Simulation summary

Within DFT-PBE, AuCu9Ga2 (P3m1) (-1.6% biaxial strain in the (0001) plane) is found to have an a of 2.685 Å, a unit-cell edge length c of 25.51 Å, a ρ of 9.469 g/cm^3, an average nearest-neighbor distance ⟨d_NN⟩ of 2.594 Å, a smallest first-neighbour distance of gold of 2.685 Å and a maximum distance from Au to its first-shell neighbors of 2.811 Å. Within DFT-PBEsol, MnFe₂NiGe₂ (P3m1, no. 156) is found to have an a of 4.031 Å, a unit-cell edge length c of 5.011 Å, a ρ of 8.726 g/cm^3 and an average nearest-neighbor distance ⟨d_NN⟩ of 2.372 Å. Within DFT-PBEsol, ordered HgSe₀.₅Te₀.₅ (R3m, no. 160) is found to have an a of 4.481 Å, a unit-cell edge length c of 21.93 Å, a ρ of 7.937 g/cm^3 and an average nearest-neighbor distance ⟨d_NN⟩ of 2.700 Å. Within DFT-PBE, GeC (Cm) is found to have an a of 18.05 Å, a cell length b of 3.101 Å, a unit-cell edge length c of 4.516 Å, a ρ of 5.711 g/cm^3, an average nearest-neighbor distance ⟨d_NN⟩ of 1.815 Å and a conventional unit-cell parameter β of 103.2 °. ordered Zr₀.₅Ti₀.₅S₂ (P4̄m2, no. 115) was studied in DFT-PBEsol, where its a equals 4.269 Å, its unit-cell edge length c equals 6.179 Å, its ρ equals 3.942 g/cm^3, its average nearest-neighbor distance ⟨d_NN⟩ equals 2.472 Å, its smallest first-neighbour distance of titanium equals 2.439 Å and its maximum distance from Ti to its first-shell neighbors equals 2.439 Å. Within r2SCAN+D3(BJ), ordered InSe₀.₇₅S₀.₂₅ (P3m1, no. 156) is found to have an a of 3.984 Å, a unit-cell edge length c of 16.79 Å, a ρ of 5.238 g/cm^3 and an average nearest-neighbor distance ⟨d_NN⟩ of 2.614 Å. In the lab, FeCo2Ge (Fm-3m) at ambient pressure shows a = 5.743 Å. Within DFT-PBE, L21 FeCo₂Ge (at a pressure of 10 GPa) is found to have an a of 5.643 Å, a ρ of 9.105 g/cm^3, an average nearest-neighbor distance ⟨d_NN⟩ of 2.444 Å, a smallest first-neighbour distance of germanium of 2.444 Å, a maximum distance from Ge to its first-shell neighbors of 2.444 Å and a dilatation ΔV/V of -4.734 %. TaMo₃As₄ (Cmc2₁, no. 36) was studied in DFT (r2SCAN), where its a equals 6.866 Å, its cell length b equals 12.79 Å, its unit-cell edge length c equals 6.087 Å, its ρ equals 9.547 g/cm^3, its average nearest-neighbor distance ⟨d_NN⟩ equals 2.542 Å and its smallest first-neighbour distance of arsenic equals 2.534 Å. Within PBE+U, ordered Na₀.₂₅Li₀.₇₅MnO₂ (C2/m, no. 12) is found to have an a of 10.15 Å, a cell length b of 6.224 Å, a unit-cell edge length c of 6.199 Å and a conventional unit-cell parameter β of 126.2 °. Within r2SCAN+D3(BJ), TaWS₂Se₂ (P3m1, no. 156) is found to have an a of 3.307 Å, a unit-cell edge length c of 25.31 Å, a ρ of 8.129 g/cm^3 and an average nearest-neighbor distance ⟨d_NN⟩ of 2.489 Å. Within DFT-PBEsol, Ga₂InAsSb₂ (I4̄m2, no. 119) is found to have an a of 5.506 Å, a unit-cell edge length c of 9.052 Å, a ρ of 6.930 g/cm^3, an average nearest-neighbor distance ⟨d_NN⟩ of 2.852 Å, a smallest first-neighbour distance of antimony of 2.851 Å and a maximum distance from Sb to its first-shell neighbors of 3.044 Å. When BaFCl (P4/nmm) is measured, a = 4.394 Å and the density is 4.51 g/cm³ (tetragonal, 291 K). BaFCl (P4/nmm, no. 129) was studied in DFT-PBEsol, where its a equals 4.341 Å, its unit-cell edge length c equals 7.158 Å, its ρ equals 4.722 g/cm^3 and its average nearest-neighbor distance ⟨d_NN⟩ equals 2.803 Å. Within DFT-PBEsol, Sr₃ZrTiRuO₉ (P3m1, no. 156) is found to have an a of 5.610 Å, a unit-cell edge length c of 6.890 Å, a ρ of 5.721 g/cm^3, an average nearest-neighbor distance ⟨d_NN⟩ of 2.118 Å, a smallest first-neighbour distance of ruthenium of 1.947 Å and a maximum distance from Ru to its first-shell neighbors of 1.971 Å. CsW2N6 (Fd-3m) was studied in DFT-PBE, where its a equals 10.75 Å, its ρ equals 6.258 g/cm^3, its average nearest-neighbor distance ⟨d_NN⟩ equals 2.148 Å, its smallest first-neighbour distance of tungsten equals 1.985 Å and its maximum distance from W to its first-shell neighbors equals 1.985 Å. Within DFT (LDA), TaNbC2 (P-6m2) (-0.8% biaxial strain in the (0001) plane) is found to have an a of 2.984 Å, a unit-cell edge length c of 5.700 Å, a ρ of 11.25 g/cm^3, an average nearest-neighbor distance ⟨d_NN⟩ of 2.233 Å, a smallest first-neighbour distance of niobium of 2.241 Å and a maximum distance from Nb to its first-shell neighbors of 2.241 Å. SnGe₂O₆ (C2, no. 5) (under biaxial strain of +2% in the (010) plane) was studied in DFT-PBEsol, where its a equals 9.278 Å, its cell length b equals 4.870 Å, its unit-cell edge length c equals 5.997 Å, its ρ equals 4.411 g/cm^3, its maximum distance from O to its first-shell neighbors equals 1.954 Å and its perpendicular strain ε_⊥ along the (010) normal equals -1.344 %. Cu₂NiZr₂F₁₄ (C2/m, no. 12) was studied in PBE+U, where its a equals 8.985 Å, its cell length b equals 6.452 Å, its unit-cell edge length c equals 9.143 Å and its conventional unit-cell parameter β equals 92.80 °. Within rev-vdW-DF2, ordered Sn₀.₇₅Ge₀.₂₅O (P2₁, no. 4) (under biaxial strain of -1% in the (010) plane) is found to have an a of 3.825 Å, a cell length b of 11.79 Å, a unit-cell edge length c of 6.346 Å, a ρ of 5.716 g/cm^3, an average nearest-neighbor distance ⟨d_NN⟩ of 2.046 Å and a smallest first-neighbour distance of germanium of 1.934 Å. Within DFT-PBE, Cd₂ZnTe₃ (P3m1, no. 156) is found to have an a of 4.572 Å, a unit-cell edge length c of 11.26 Å, a ρ of 5.484 g/cm^3, an average nearest-neighbor distance ⟨d_NN⟩ of 2.770 Å, a smallest first-neighbour distance of cadmium of 2.835 Å and a maximum distance from Cd to its first-shell neighbors of 2.859 Å. Within DFT (r2SCAN), InPbSi (P6₃/mmc, no. 194) is found to have an a of 5.182 Å, a unit-cell edge length c of 6.357 Å, a ρ of 7.865 g/cm^3, an average nearest-neighbor distance ⟨d_NN⟩ of 3.054 Å, a smallest first-neighbour distance of lead of 2.992 Å and a maximum distance from Pb to its first-shell neighbors of 3.388 Å. ReSTe (R3m, no. 160) was studied in r2SCAN+D3(BJ), where its a equals 3.273 Å, its unit-cell edge length c equals 20.23 Å, its ρ equals 9.180 g/cm^3 and its average nearest-neighbor distance ⟨d_NN⟩ equals 2.492 Å. ordered Ta₀.₆Nb₀.₄C (C2/m, no. 12) (under biaxial strain of -1.2% in the (001) plane) was studied in DFT-PBE, where its a equals 10.39 Å, its cell length b equals 3.128 Å, its unit-cell edge length c equals 7.798 Å, its ρ equals 11.85 g/cm^3, its average nearest-neighbor distance ⟨d_NN⟩ equals 2.215 Å and its smallest first-neighbour distance of carbon equals 2.209 Å. FeB₂N₃ (R32, no. 155) (nonmagnetic calculation) was studied in DFT-PBEsol, where its a equals 4.469 Å, its unit-cell edge length c equals 18.27 Å, its ρ equals 3.766 g/cm^3 and its average nearest-neighbor distance ⟨d_NN⟩ equals 1.510 Å. As measured, TaGa3 (I4/mmm) has a = 3.79, c = 8.94 Å (diffraction). TiAl3-type TaGa₃ was studied in DFT-PBEsol, where its a equals 3.777 Å, its unit-cell edge length c equals 8.631 Å, its ρ equals 10.52 g/cm^3 and its average nearest-neighbor distance ⟨d_NN⟩ equals 2.671 Å.